Computed values

[GGA-PBEsol] VMn2Sn (P4/mmm) (remark: doubtful): theoretical band gap = 0.00 eV
[TM] CsCl-type ruthenium monosilicide: theoretical band gap = 0.00 eV; vs measured: RuSi (P213): band gap = 0.26 eV (electrical transport)
[GGA-PBEsol] Ga5AlN6 (Pmm2): theoretical band gap = 2.02 eV
[HSE] ErAgTe2 (P-421m), at 2 GPa (remark: doubtful): theoretical band gap = 1.49 eV
[rVV10] C16H2Br2F10N4 (P-1): theoretical band gap = 1.85 eV
[r²SCAN] Ba2SrIrSe6 (Fm-3m) (remark: doubtful: a missing or small moment may come from starting with too little spin, or none): theoretical band gap = 0.00 eV
[HSE] Rb2ZnSnTe4 (I-42m), ε_[001] = -1%, uniaxial: theoretical band gap = 1.59 eV
[HSE] Sr2Ni3ZnGa4 (P-4m2) (remark: doubtful: it relaxed to a cell whose proportions differ from the given one's by over 8%): theoretical band gap = 0.00 eV